DFT results

In experiments on SrH2 (Pnma), the volume is 14.93 Å³/atom (293 K, diffraction).
Q: What does DFT (PBE) give for SrH$_{2}$ (Fm$\bar{3}$m, cubic)?
A: The volume is 17 Å³ per atom.

Q: What does DFT (PBEsol) give for MoB$_{4}$ (Immm, orthorhombic)?
A: The density of states within about 0.4 eV of the Fermi level is 0.104 states/eV per atom.

Q: What does DFT (PBE) give for the O$_{F}$ defect in InHF$_{2}$ (P4/mmm, tetragonal) (x_O = 12.5%)?
A: The lattice constant a is 4.278 Å, the lattice constant c is 3.723 Å, the mean distance from the doped site to its 2 nearest neighbours is 2.150 Å and the change in volume per atom is 0.851 %.

Task: estimate the PBEsol+D3 result for ZnMgO$_{2}$(11$\bar{2}$0) (P3m1, trigonal) (thickness t = 4.9 Å) (remark: doubtful: it includes the strain energy of another functional's geometry).
Answer: surface energy 1.6 J/m²

Task: estimate the DFT (PBEsol) result for Al$_{2}$In$_{2}$AsSb$_{3}$ (Amm2, orthorhombic).
Answer: formation energy -0.1 eV per atom

In experiments on bulk GeO2 (rutile, P42/mnm), the band gap is 4.68 eV (10 K, optical absorption).
Task: estimate the PBE0@PBE result for alpha-PbO2-type GeO$_{2}$(001) (thickness t = 4.8 Å).
Answer: computed smallest direct gap 5.490 eV

Q: What does DFT (PBEsol) give for the neutral V$_{N}$ defect (next to 3 Si) in GeSi$_{5}$N$_{8}$ (I$\bar{4}$, tetragonal) (28 atoms/cell) (remark: doubtful)?
A: The net spin moment of the cell is 0.484 μB and the largest spin moment on one atom is 0.078 μB.

Task: estimate the PBE+D3(BJ) result for a freestanding sheet of NbSSe (P3m1, trigonal) (2 layers thick).
Answer: computed band gap 0.0 eV

Q: What does r2SCAN meta-GGA give for Si2GeN4 (P21/m)?
A: The energy of mixing from Ge3N4 and Si3N4 in the P63/m structure is 7.978 meV/atom.

Task: estimate the r2SCAN meta-GGA result for the (101) surface of CuO (P42/mmc) (5.1 Å film) (remark: doubtful: it includes the strain energy of another functional's geometry).
Answer: surface energy 0.7 J/m²

Task: estimate the PET-OMAD-S+D3(BJ) (machine-learned potential) result for AlInSc$_{2}$N$_{4}$ (P3m1, trigonal) (remark: without LO-TO splitting).
Answer: highest zone-center phonon frequency 725 cm⁻¹

Q: What does HSE06@PBE give for cotunnite-type CaH$_{2}$(010) (Pnma, orthorhombic) (thickness t = 8.9 Å)?
A: The electron affinity is 0.9 eV.